Computed values

crystal & space group & case & expt. & functional & remark & result \\
\hline
Sc$_2$AuCd & P4/mmm, no. 123 & - & - & DFT-r2SCAN & - & formation energy -0.62 eV per atom \\
Ta$_4$W$_2$TiAl & P4/mmm, no. 123 & 1:1 superlattice & - & MS-B86bl & - & electronic density of states near the Fermi level (within about 0.4 eV) 0.876 states/eV per atom \\
VMoB$_3$ & Amm2, no. 38 & 1:1 superlattice & - & DFT-r2SCAN & - & volume per atom 8.8 Å3/atom \\
Y$_2$CS & R3m, no. 160 & - & - & DFT-PBEsol & - & volume per atom 18.5 Å3/atom \\
SrO$_2$ & C2/c, no. 15 & - & SrO2 (I4/mmm): formation enthalpy = -154 kcal/mol (298 K) & AM05 & - & formation energy -2.03 eV per atom \\
HfNiCuAl & P$\bar{3}$m1, no. 164 & - & - & DFT-PBEsol & - & electronic density of states near the Fermi level (within about 0.4 eV) 0.478 states/eV per atom \\
L10 NiFe & - & - & NiFe (alloy, Fm-3m): Debye temperature = 419 K (from elastic constants, from low-temperature single-crystal elastic constants) & DFT-r2SCAN & - & shear sound speed (polycrystalline) 3.067 km/s; elastic Debye temperature θ$_D$ 457.4 K \\
CaPb$_2$Te$_3$ & Immm, no. 71 & - & - & DFT-HSE06 & - & formation energy -0.92 eV per atom \\
MnPd$_2$Pt$_2$Ni$_3$ & P4/nmm, no. 129 & 2:2 superlattice & - & DFT-PBEsol & - & electronic density of states near the Fermi level (within about 0.4 eV) 1.323 states/eV per atom; spin polarization near the Fermi level -17.31 %; largest atomic spin magnetic moment 3.494 μ_B \\
KAgBr$_2$ & Pmmn, no. 59 & 2:2 superlattice & - & DFT-PBEsol & - & formation energy -1.08 eV per atom \\
ScInTe$_2$ & P$\bar{3}$m1, no. 164 & 3:3 superlattice & - & DFT-r2SCAN & - & theoretical density 5.627 g/cm^3; average nearest-neighbor distance 2.999 Å; cell parameter a 4.218 Å; lattice constant c 23.84 Å; mean interatomic distance between scandium and its 6 nearest neighbouring atoms 2.964 Å; mean interatomic distance between indium and its 6 nearest neighbouring atoms 3.357 Å \\
HfScNb$_2$ & Cmm2, no. 35 & - & - & RPA@r2SCAN & - & formation energy 0.14 eV per atom \\
Mn$_2$Co$_4$AlGe & P4/nmm, no. 129 & 2:2 superlattice & - & PBEsol+DMFT & - & largest lasting magnetic moment of any d shell in the paramagnetic regime 3.333 μ_B; largest unscreened (instantaneous) d-shell local moment 3.528 μ_B \\
body-centered cubic Au & - & - & Au (Fm-3m): band gap = 0 eV (a metal, no gap) & DFT-r2SCAN & - & calculated band gap 0.00 eV \\
ScAlTe2 & P-3m1 & 4 + 4 superlattice & - & PET-OMat-S (machine-learned potential) & - & Hill shear modulus 27.55 GPa; polycrystalline Young's modulus (Hill) 68.37 GPa; Hill-averaged Poisson ratio 0.241; v$_L$ (polycrystal) 3.936 km/s; shear sound speed (polycrystalline) 2.299 km/s; elastic Debye temperature θ$_D$ 256.1 K \\
MgY$_3$Al$_2$ & P4/mmm, no. 123 & - & - & DFT-HSE06 & - & formation energy -0.39 eV per atom \\
Hf$_2$Sc$_4$CuAu & Pmmm, no. 47 & 2:2 superlattice & - & PET-OMat-S (machine-learned potential) & - & volume per atom 20.8 Å3/atom \\
VZnAlGa & I$\bar{4}$m2, no. 119 & 3:3 superlattice & - & MS-PBEl & doubtful: it includes the strain energy of another functional's geometry & formation energy -0.18 eV per atom \\
Janus SnSeS & P3m1 & 1 + 1 superlattice & - & HSE06+D3 & - & theoretical density 5.091 g/cm^3; average nearest-neighbor distance 2.615 Å; cell parameter a 3.731 Å; lattice constant c 6.218 Å; mean interatomic distance between selenium and its 3 nearest neighbouring atoms 2.671 Å; mean interatomic distance between sulfur and its 3 nearest neighbouring atoms 2.587 Å \\
MgCdScN & P2/m, no. 10 & 1:1 superlattice & - & DFT (LDA) & doubtful: it includes the strain energy of another functional's geometry & formation energy -0.22 eV per atom \\
CdHgTe$_2$ & P3m1, no. 156 & 3:3 superlattice & - & DFT-r2SCAN & - & Hill shear modulus 13.43 GPa; polycrystalline Young's modulus (Hill) 36.22 GPa; Hill-averaged Poisson ratio 0.349; v$_L$ (polycrystal) 2.949 km/s; shear sound speed (polycrystalline) 1.421 km/s; elastic Debye temperature θ$_D$ 144.7 K \\
Sn$_2$Ge$_2$SPoTe$_2$ & Cmm2, no. 35 & 2:2 superlattice & - & DFT-PBEsol & - & formation energy -0.16 eV per atom \\
CaCoAuSi$_2$ & I$\bar{4}$m2, no. 119 & - & - & DFT (LDA) & - & total magnetic moment per atom 0.13 Bohr magnetons per atom \\
AgCu$_2$I$_2$Br$_2$ & Cmm2, no. 35 & 1:1 superlattice & - & DFT (LDA) & doubtful: it includes the strain energy of another functional's geometry & formation energy -0.45 eV per atom \\
SrCaMg$_4$In$_2$O$_2$ & P4/mmm, no. 123 & 1:1 superlattice & - & DFT-r2SCAN & - & formation energy -1.15 eV per atom \\
Ni$_3$Pd$_3$Sn$_2$ & P2$_1$/m, no. 11 & 2:2 superlattice & - & DFT-r2SCAN & - & theoretical density 10.51 g/cm^3; average nearest-neighbor distance 2.611 Å; cell parameter a 4.685 Å; b lattice parameter 5.592 Å; lattice constant c 8.839 Å; lattice angle β of the conventional cell 91.82 deg \\
2H-Ag & - & - & Ag (Fm-3m): Young's modulus = 83 GPa (bulk reference value); Ag (fcc, Fm-3m): shear modulus = 29 GPa & DFT-PBEsol & - & electronic density of states near the Fermi level (within about 0.4 eV) 0.276 states/eV per atom; Hill shear modulus 35.39 GPa; polycrystalline Young's modulus (Hill) 96.50 GPa; elastic tensor component C$_{11}$ 168.5 GPa; elastic tensor component C$_{12}$ 103.4 GPa; elastic tensor component C$_{13}$ 80.52 GPa \\
CrB-type ZrPt & - & - & - & DFT (LDA) & - & electronic density of states near the Fermi level (within about 0.4 eV) 0.535 states/eV per atom \\
LaYN$_2$ & P4/nmm, no. 129 & 4:4 superlattice & - & DFT-PBEsol & - & calculated band gap 0.00 eV \\
Ag$_2$CuNiIn$_4$ & P$\bar{6}$m2, no. 187 & 1:1 superlattice & - & DFT-r2SCAN & - & volume per atom 18.8 Å3/atom \\
Ti$_3$Mn$_3$O & P31m, no. 157 & 1:1 superlattice & - & DFT-r2SCAN & doubtful: it includes the strain energy of another functional's geometry & formation energy -0.61 eV per atom \\
TiPdSi & Pnma, no. 62 & - & - & DFT-HSE06 & - & calculated band gap 0.00 eV \\